orthorhombic LaInO3 (space group Pnma); DFT-HSE06; magnetization M 0.00 μ_B/atom
LiBe₂InTe₄ (space group I4̄, no. 82); PBEsol-1/2; direct–fundamental bandgap difference ΔEg (PBEsol-1/2) 0.02 eV
YNiGe2 (space group Cmcm), (131) surface; RPBE; adsorption energy of intact H₂ (RPBE) -0.12 eV
Li₃SiTe₃ (space group C2/m, no. 12); r²SCAN+rVV10; calculated minimum direct band gap 1.91 eV
Bi₂GeMoO₈ (space group P2₁/m, no. 11); DFT-r2SCAN; mass density 6.25 g/cm^3; energy above the convex hull of competing phases 41 meV per atom; crystal binding energy relative to isolated atoms 4.79 eV per atom
ScMg₂ (space group P3̄m1, no. 164), Hᵢ; DFT-r2SCAN; Eb of one added H atom 1.04 eV; relaxation volume of one H interstitial 3.4 Å^3; net spin moment change of the simulation cell after inserting one hydrogen atom -1.28 μ_B
BaIr₂P₂ (space group C2/c, no. 15); DFT-r2SCAN; mass density 9.69 g/cm^3; energy above the convex hull of competing phases -83 meV per atom; crystal binding energy relative to isolated atoms 5.62 eV per atom; D(EF) 0.26 per eV per atom
CaLu₂ZrSeS₅ (space group Cm, no. 8); DFT-r2SCAN; r2SCAN electronic dielectric constant 5.87
SrGeO₂(OH)₂ (space group Fdd2, no. 43); derived from a search for surface states (r²SCAN) (remark: may differ on a face or cut of like energy); fraction of the bulk semilocal band gap retained at the surface 92 %
K₃Al₂H₆F₃ (space group P6₃/m, no. 176); r²SCAN+rVV10; shear modulus μ 5.3 GPa; elastic modulus (E) 13 GPa
Ir2Ga2Al (space group Immm); DFT-r2SCAN; ΔEf -0.59 eV per atom
InSbSe₃ (space group R3̄, no. 148); r²SCAN+rVV10; magnetization M 0.00 μ_B/atom
Ti₁₂O₂₃(O₂) (space group Cm, no. 8); DFT-HSE06; calculated minimum direct band gap 3.90 eV
Cd₃SiAs₂S₂ (space group P4̄m2, no. 115); DFT-r2SCAN; shear modulus μ 24 GPa; elastic modulus (E) 64 GPa
GdBiO₃ (space group P4₂/m, no. 84); DFT-HSE06; calculated minimum direct band gap 3.09 eV; vs expt.: GdBiO3 (fluorite-type cubic, Fm-3m): band gap = 2.25 eV (powder, UV-Vis diffuse reflectance)
Bi₄Ti₃O₁₂ (space group I4̄3d, no. 220); DFT-r2SCAN; volume per atom 16.5 Å3/atom; vs expt.: Bi4Ti3O12 (Fmmm): volume = 12.97 Å³/atom (diffraction)
VSn3 (space group P42/mnm); DFT-PBEsol; ΔEf -0.05 eV per atom
CuSbP₂ (space group I4̄2d, no. 122); r²SCAN+rVV10; ΔEf 0.05 eV per atom
GdLu₇Mo₁₂O₄₈ (space group P1, no. 1); DFT-r2SCAN; volume per atom 20.1 Å3/atom
PtInTe₄ (space group P2/m, no. 10); r²SCAN+rVV10; magnetization M 0.00 μ_B/atom
NaScSiO₄ (space group Pnma, no. 62); DFT-HSE06; ΔEf -3.04 eV per atom
MgAl2SnSb4 (space group I-4); r²SCAN+rVV10; magnetization M 0.00 μ_B/atom
Cr3Si-type Mo₃Sn; DFT-r2SCAN; mass density 10.20 g/cm^3; energy above the convex hull of competing phases 55 meV per atom; crystal binding energy relative to isolated atoms 4.96 eV per atom; D(EF) 0.56 per eV per atom
La₄GeSe₃ (space group I4/mmm, no. 139); DFT-r2SCAN; shear modulus μ 39 GPa; elastic modulus (E) 99 GPa